Simulation summary

r²SCAN predicts that LiNbSe3 in R3c, #161 has a frequency of the highest optical mode at Γ in the computed cell of 310.0 cm^-1.
r²SCAN predicts that Rb2AuH5 in I4mm, #107 has a lowest optical-branch frequency at the BZ center (negative for an imaginary mode) of 63.52 cm^-1.
PBEsol predicts that Nb2AuC in R3m has a cell volume per atom of 14.6 Å³ per atom.
In experiments on SiC (3-layer polytype, F-43m), the highest zone-centre phonon is 795 cm⁻¹ (Raman). rev-vdW-DF2 predicts that SiC (carborundum) in P42/mnm, #136 (remark: without LO-TO splitting) has a highest-frequency Γ mode without LO–TO splitting of 896 cm^-1.
GW (G0W0@HSE06) gives Cs6OTe2 in Fm-3m, #225 a calculated lowest direct bandgap of 3.136 eV.
r²SCAN predicts that ZnSeF in C2, #5 (biaxially strained by +2.4% in the (001) plane) has a calculated lowest direct bandgap of 1.924 eV.
PET-MAD-S 1.6 (machine-learned potential) predicts that Cd2Hg2Se2STe in Pm, #6 has a ΔHf of -0.48 eV per atom.
rigid-ion Morse (force field) gives MgTiO3 in Pnma (on the lattice of MgSiO3) a lowest optical-branch frequency at the BZ center (negative for an imaginary mode) of 125.9 cm^-1.
r²SCAN predicts that AuCdGaTe3 in P1 has an a-axis lattice constant of 4.484 Å, a b of 6.381 Å, a unit cell dimension c of 7.729 Å, a ρ_calc of 6.620 g/cm^3, a mean nearest-neighbour distance of 2.682 Å and an average distance d_avg from Au to the 4 nearest atoms of 2.735 Å.
PBEsol predicts that Rh3PtB4 in C222, #21 (remark: doubtful: it relaxed to a cell whose proportions differ from the given one's by over 8%) has a N(E) within ~0.4 eV of EF of 0.609 states/eV per atom, a frequency of the highest optical mode at Γ in the computed cell of 711.6 cm^-1 and a mixing energy relative to PtB and RhB in the I4/mmm structure of 44.44 meV/atom.
r²SCAN gives ordered PbGe0.4Si0.6 in R3m, #160 a N(E) within ~0.2 eV of EF of 0.429 states/eV per atom.
LDA gives SiC2N4 in Pn-3m a calculated lowest direct bandgap of 4.215 eV.
r²SCAN predicts that Ba2YZrO6 in C2/m, #12 (biaxially strained by -1.2% in the (001) plane) has a N(E) within ~0.2 eV of EF of 1.024 states/eV per atom, a strain energy of 2.747 meV/atom and a ⟨σ∥⟩ (tension positive) of -2.312 GPa.
BLYP gives YPdAl5 in P4/mmm, #123 a ΔHf of -0.58 eV per atom.
r²SCAN predicts that RbLi2ScAs2 in P-3m1, #164 (in the RbLi2ScSb2 lattice) has a calculated lowest direct bandgap of 1.085 eV.
PBEsol+D3(BJ) predicts that CsRbLi4BiSb in Pmm2 (at 2 GPa) has a cell volume per atom of 26.1 Å³ per atom.
r²SCAN gives HfInN2 in P4/mmm, #123 a ρ_calc of 10.74 g/cm^3, a mean nearest-neighbour distance of 2.302 Å, an average distance d_avg from Hf to the 6 nearest atoms of 2.316 Å and an average distance d_avg from In to the 6 nearest atoms of 2.316 Å.
EAM (force field) predicts that WPd2Ag in P4/mmm, #123 (biaxially strained by +0.75% in the (001) plane) (remark: without LO-TO splitting) has a highest-frequency Γ mode without LO–TO splitting of 188 cm^-1.
As measured, Cu3Sn (Cmcm) has a volume of 14.27 Å³/atom (293 K, diffraction). PET-OMAD-S (machine-learned potential) predicts that Cu3Sn in P63/mmc, #194 has a cell volume per atom of 13.8 Å³ per atom.
r²SCAN gives BaNbO3 in Cmmm (on the lattice of SrNbO3) an EPC constant λ of 0.195 and an electron MFP at 300 K of 19.84 nm.
In the lab, Cd0.5Zn0.5S0.5Se0.5 (wurtzite, P63mc) shows a band gap of 2.45 eV (film, 300 K, optical transmission). PBEsol predicts that ZnCdSSe in Pmc21, #26 has a calculated electronic band gap of 1.14 eV.
HSE06+D3(BJ) gives HfMoS3Te in P3m1, #156 (under 0.5 GPa pressure) a cell volume per atom of 19.5 Å³ per atom.
LDA predicts that WReTe4 in R3m, #160 has a N(E) within ~0.2 eV of EF of 0.638 states/eV per atom.
PBEsol gives Sc2SbBi in P63/mmc, #194 (biaxially strained by +1% in the (0001) plane) a lowest optical-branch frequency at the BZ center (negative for an imaginary mode) of 57.50 cm^-1.
PET-OMAD-S+D3(BJ) (machine-learned potential) predicts that GaAl4P5 in I-4 (-1.6% biaxial strain in the (001) plane) has a strain energy of 3.957 meV/atom and a ⟨σ∥⟩ (tension positive) of -2.009 GPa.
r²SCAN gives ScCo4Au in F-43m, #216 (remark: doubtful) a N(E) within ~0.2 eV of EF of 0.921 states/eV per atom.
WC gives CsKPdCl4 in Pmmm, #47 (biaxially strained by -3% in the (001) plane) a calculated lowest direct bandgap of 1.508 eV.
PBEsol gives Nb2VAu9 in P-3m1, #164 a lowest optical-branch frequency at the BZ center (negative for an imaginary mode) of 38.60 cm^-1.
HSE06 gives Na2SrSnCl6 in R3 a calculated electronic band gap of 4.72 eV.
PBEsol gives Sn3NO4F3 in R3, #146 (remark: doubtful: two programs disagree under PBEsol) a cell volume per atom of 17.3 Å³ per atom.
HSE06 predicts that Co2NiAl3 in P4/mmm, #123 has a ΔHf of -0.52 eV per atom.
PET-OMat-S (machine-learned potential) gives YPdAs in Pnma, #62 a polycrystalline shear modulus in the Voigt-Reuss-Hill approximation of 50.02 GPa, a VRH Young's modulus of 129.1 GPa, a Poisson's ratio (Voigt–Reuss–Hill average) of 0.291, a longitudinal wave velocity of the polycrystalline aggregate of 4.697 km/s, a S-wave velocity of the polycrystalline material of 2.552 km/s and a θD from the mean sound velocity of 315.1 K.